DFT results

Compound; Symmetry; System; Method; Calculated band gap [eV]; measured
V5Ru2; C2/m; (001) surface, 13.1 Å film; HISS; 0.0; -
monoclinic LiBiS; P2_1/m, #11; -; DFT-HSE06; 0.0; -
C40 titanium disilicide; -; -; DFT-HSE06; 0.0; TiSi2 (face-centred orthorhombic, Fddd): band gap = 0 eV (a metal, no gap)
triclinic Os4Sb4Te3S; P1, #1; -; DFT-HSE06; 1.5; -
Fe8Co2Pd4CuNi; I4/mmm; -; DFT-r2SCAN; 0.0; -
CaNi2Ga2; -; (100) surface slab, ~8 Å thick, outermost Ca replaced by Sr; DFT-PBEsol; 0.0; -
monoclinic ScGaAl2N4; Pm, #6; -; evGW@r²SCAN; 5.0; -
Ba5ZnIn2; -; (010) surface slab, thickness: approx. 7 Å, indexing: ordered cell, substitution: La for outermost Ba; WC; 0.0; -
cubic Rb3CrH6; Fm-3m, #225; (110) surface plane, 6.2 Å thick; DFT-HSE06; 3.4; -
Ta6RhPt5; Immm; -; HISS; 0.0; -
trigonal Ca2IrZn6; P-3m1, #164; -; DFT-HSE06; 0.0; -
epsilon-InSe; P-6m2; sheet, 1 layer; HSE06@PBE; 2.3; InSe (P-6m2): optical gap = 1.9 eV (film, 2 layers, 300 K, photoluminescence)